DFT results

According to GFN1-xTB (tight binding), monoclinic ordered Si₀.₅Ge₀.₅ [#12] has a mean atomic volume of 23.1 Å^3/atom. At the PBEsol level, In4AlPAs4 [Imm2] (at 1.5 GPa) shows a mean atomic volume of 25.8 Å^3/atom. According to PBEsol+D3, rhombohedral AuBa₂Sb [#166] has a mean atomic volume of 33.1 Å^3/atom. In experiments on AuZr3 (Pm-3n), the volume is 20.64 Å³/atom (diffraction). At the PBEsol level, tetragonal AuZr₃ [#123] shows a mean atomic volume of 20.8 Å^3/atom.